PET-MAD-S 1.6 (machine-learned potential) run on tetragonal V2ScYO8 (I-4), (001) in-plane biaxial strain of -0.75% finished: volume per atom = 11.1 Å³ per atom
PET-OMAD-S (machine-learned potential) run on hexagonal NaCsSe (P-6m2) finished: volume per atom = 34.8 Å³ per atom; vs measured: NaCsSe (P4/nmm): volume = 33.56 Å³/atom (diffraction)
r2SCAN meta-GGA run on tetragonal Zn2RuSc2 (I4/mmm) finished: volume per atom = 16.9 Å³ per atom
HSE06 hybrid DFT run on costibite cobalt antimony sulfide finished: volume per atom = 16.8 Å³ per atom; vs measured: volume = 17.15 Å³/atom (diffraction)